Simulation summary

1. GaFe2 (Pnma, No. 62): r²SCAN maximum local moment m_max 2.67 Bohr magnetons, μ_0M_s 1.57 T, magnitude of the spin polarization at the Fermi level 14 %, ferromagnetic stabilization energy relative to the lowest competing magnetic order 119 meV per magnetic atom
2. PdCoV6 (Pm-3, No. 200): r²SCAN ΔH_f -0.14 eV/atom
3. samarium tribromide (SmBr3) (Cmcm, No. 63), (011) slab: r²SCAN+rVV10 surface energy σ 0.25 J m⁻²
4. Ta2KS4 (Imm2, No. 44), spin-paired calculation: r²SCAN+rVV10 ΔH_f -1.40 eV/atom
5. Ba2O(OH)2 (C2/m): r²SCAN elastic shear modulus 23 GPa, Young's modulus of elasticity 61 GPa
6. Y2Si4CN6 (P21/c): r²SCAN+U, at the ground state's structure estimated energy of the trivalent cerium 5d state below the bottom of the conduction band 0.61 eV
7. NbCo2Se2 (Pnma, No. 62): r²SCAN+rVV10 mass density 7.11 g/cm^3, signed distance to the hull of all other phases (positive above) 186 meV/atom, cohesive energy 4.88 eV/atom, density of states at the Fermi energy 0.33 per eV per atom
8. CaMg11Pd (C2/m): r²SCAN net spin moment 0.00 Bohr magnetons per atom
9. titanium(II) telluride (TiTe) (P63/mmc, No. 194): r²SCAN+rVV10 elastic shear modulus 49 GPa, Young's modulus of elasticity 116 GPa
10. MgDyCsTe3 (Cmcm, No. 63): r²SCAN+rVV10 mass density 5.26 g/cm^3, signed distance to the hull of all other phases (positive above) -8 meV/atom
11. AgSbSeO2F6 (P21/c, No. 14): r²SCAN ΔH_f -1.78 eV/atom
12. LiScSiO4 (Pnma): r²SCAN+rVV10 net spin moment 0.00 Bohr magnetons per atom
13. Sc2TiN3 (P-3m1): r²SCAN+rVV10 calculated VBM–CBM gap 0.00 eV
14. Ga4Sb2S9 (P21/m, No. 11): r²SCAN+rVV10 elastic shear modulus 17 GPa, Young's modulus of elasticity 43 GPa
15. K2Mn3F8 (C2/m): r²SCAN+U ΔH_f -2.97 eV/atom
16. SnZn17Mg18Se18S18 (P3m1, No. 156): r²SCANh ΔH_f -1.25 eV/atom
17. Pt3TiC32S16F48 (P-1): r²SCAN+D4 V/N 14.4 Å^3/atom
18. Al47RhSc16 (I4/mmm, No. 139): r²SCAN bulk elastic modulus 95 GPa
19. Cu3Ni3Ti2 (R32, No. 155): r²SCAN mass density 7.88 g/cm^3, signed distance to the hull of all other phases (positive above) 34 meV/atom, cohesive energy 4.63 eV/atom, density of states at the Fermi energy 0.47 per eV per atom
20. Al9Ni2Sr (P6/mmm, No. 191), (10-11) slab, spin-paired calculation: r²SCAN vacuum work function 3.68 eV
21. Bi2GeS4 (R-3m, No. 166): the study of doping limits (r²SCAN+rVV10, against HSE06's band edges) n-type pinning energy below the CBM 0.62 eV, E_pin(p-type) − E_VBM 1.11 eV, larger of the n-type and p-type doping limits 1.11 eV
22. barium metaniobate (BaNb2O6) (Pmc21, No. 26): r²SCANh calculated direct band gap 4.30 eV, mass density 5.55 g/cm^3 [lab value: BaNb2O6 (C2221): band gap 3.77 eV (powder, diffuse reflectance); BaNb2O6 (orthorhombic): density 5.44 g/cm³ (298 K)]
23. wurtzite cadmium(II) sulfide: r²SCAN (remark: no self-trapped carrier was found) E_ST (hole) 0.00 eV
24. CoNb2 (I4/mcm, No. 140): r²SCAN V/N 15.4 Å^3/atom